DFT results

According to DFT-HSE06, orthorhombic cesium silver thorium telluride CsAgThTe3 in Cmcm, orthorhombic has a theoretical bandgap energy of 1.9 eV.
At the DFT-r2SCAN level, NaHf2Al7Si in P4/nmm shows an energy above the lowest-energy combination of other phases of 5 meV/atom and a DOS(EF) of 0.22 per eV per atom.
At the DFT-r2SCAN level, rhombohedral intermetallic Ti4CoBe3 in R-3m, rhombohedral shows a density of 4.47 g/cc, an energy above the lowest-energy combination of other phases of 48 meV/atom, a cohesive energy of the solid of 4.55 eV per atom and a DOS(EF) of 0.74 per eV per atom.
At the DFT-r2SCAN level, trigonal titanium nitride Ti5N4 in P-3m1, trigonal shows a density of 5.23 g/cc, a cohesive energy of the solid of 6.52 eV per atom and a DOS(EF) of 0.418 per eV per atom.
According to DFT-r2SCAN, tetragonal intermetallic RuIr2Sn7 in I4/mmm, tetragonal has an atomic volume of 21 A^3/atom.
At the r²SCAN+U level, orthorhombic magnesium tungsten oxide MgW2O6 in Pmn21, orthorhombic shows a bulk modulus K of 141 GPa.
According to DFT-r2SCAN, rhombohedral Sc2Hf2C3N in R-3m, rhombohedral has a shear modulus μ of 145 GPa and a Young's modulus of 354 GPa.
According to DFT (LDA), hexagonal intermetallic Zr2Os3Ga in P63/mmc, hexagonal has a total magnetic moment per atom of 0.0 μB per atom.
At the DFT-r2SCAN level, tetragonal zirconium gallium germanide ZrGa2Ge in I-4m2, tetragonal shows a formation energy per atom of -0.4 eV per atom.
At the r²SCAN+rVV10 level, InS in R3m shows an atomic volume of 26 A^3/atom. Experimentally, InS (Pnnm) has a volume of 23.29 Å³/atom (diffraction).
According to DFT-r2SCAN, the (101) surface of ZnSiSb2 in I-42d has an ionization potential of 4.6 eV.
According to DFT-PBEsol, orthorhombic barium iridium silicide BaIrSi in Cmce, orthorhombic has a bulk modulus K of 78 GPa.
According to r²SCAN+rVV10, alpha-gallium germanium telluride has a theoretical bandgap energy of 0.5 eV.
According to HSE06+D3, ScInSe2 in R-3m has a total magnetic moment per atom of 0.0 μB per atom.
At the DFT-r2SCAN level, triclinic La2Y68Hf3Mo11O144 in P-1, triclinic shows an atomic volume of 14 A^3/atom.
At the DFT-r2SCAN level, rhombohedral titanium molybdenum nitride Ti3Mo2N6 in R-3m, rhombohedral shows an atomic volume of 10 A^3/atom.
According to DFT-r2SCAN, monoclinic scandium gallium oxide Sc2Ga4O9 in C2/m, monoclinic has a bulk modulus K of 166 GPa.
At the r²SCAN+U level, PbCu2O4 in I41/a shows an atomic volume of 11 A^3/atom.
According to DFT-r2SCAN, monoclinic BeGe20Si10N40 in Pm, monoclinic has a shear modulus μ of 103 GPa and a Young's modulus of 266 GPa.
At the r²SCAN+U+rVV10 level, triclinic NaAgNi2V2O8 in P-1, triclinic shows a total magnetic moment per atom of 0.0 μB per atom.
According to DFT-r2SCAN, Zr3Ru2OsB3 in P2/m has a density of 9.68 g/cc, an energy above the lowest-energy combination of other phases of 42 meV/atom, a cohesive energy of the solid of 7.01 eV per atom and a DOS(EF) of 0.22 per eV per atom.
At the r²SCAN+rVV10 level, tetragonal KNaMgSnSe4 in P422, tetragonal shows a shear modulus μ of 15 GPa and a Young's modulus of 39 GPa.
According to r²SCAN+rVV10, monoclinic Na2PSe2S (010) in C2/m, monoclinic has a surface energy of 0.3 J/m².
At the DFT-r2SCAN level, orthorhombic lithium calcium aluminum nitride LiCaAlN2 in Pmc21, orthorhombic shows a density of 3.06 g/cc, an energy above the lowest-energy combination of other phases of 117 meV/atom and a cohesive energy of the solid of 4.47 eV per atom.